{"formula": "TeO₃", "sg": "Pnna, orthorhombic", "lab value": "TeO3 (R-3c): optical gap = 3.1 eV (at an unstated temperature, by diffuse reflectance)", "xc": "DSH", "calculated energy band gap [eV]": 4.77}
{"formula": "LiAt", "sg": "F4̄3m, cubic", "xc": "HSE06 hybrid DFT", "calculated energy band gap [eV]": 4.07}
{"formula": "KSrRhH6", "sg": "F-43m", "case": "+1% biaxial strain in the (110) plane", "xc": "r2SCAN meta-GGA", "calculated energy band gap [eV]": 3.35}
{"formula": "CaYAgGa", "sg": "F-43m", "xc": "r2SCAN+rVV10", "calculated energy band gap [eV]": 0.00}
{"formula": "SnSeS", "sg": "I212121", "lab value": "SnSeS (alloy, P-3m1): band gap = 1.59 eV (nanostructure, diffuse reflectance)", "xc": "HSE06 hybrid DFT", "calculated energy band gap [eV]": 2.55}
{"formula": "ordered In₀.₅Ga₀.₅Sb", "sg": "P3m1, trigonal", "lab value": "In0.5Ga0.5Sb (alloy, F-43m): band gap = 0.34 eV", "xc": "SCAN", "calculated energy band gap [eV]": 0.00}
{"formula": "Sc₂GaN₃", "sg": "I4/mmm, tetragonal", "case": "+1% equibiaxial strain in (001)", "xc": "ωB97X", "calculated energy band gap [eV]": 6.32}
{"formula": "B2NP", "sg": "P-4m2", "case": "-3% biaxial strain in the (110) plane", "xc": "DFT-LDA", "calculated energy band gap [eV]": 0.89}
{"formula": "LuSc3S4F4", "sg": "I4mm", "case": "+2.25% biaxial strain in the (110) plane", "xc": "HISS+SOC", "calculated energy band gap [eV]": 2.06}
{"formula": "Sr₄Ir₄AlSnSi₂", "sg": "I4mm, tetragonal", "xc": "DFT-LDA", "calculated energy band gap [eV]": 0.00}
{"formula": "InHBr₂", "sg": "P6₃/mmc, hexagonal", "xc": "HSE06+D3", "calculated energy band gap [eV]": 1.36}
{"formula": "Al4NAs2Sb", "sg": "I-4", "xc": "vdW-DF-cx", "remark": "doubtful: the gap is so narrow that the bands may be crossed or inverted", "calculated energy band gap [eV]": 0.05}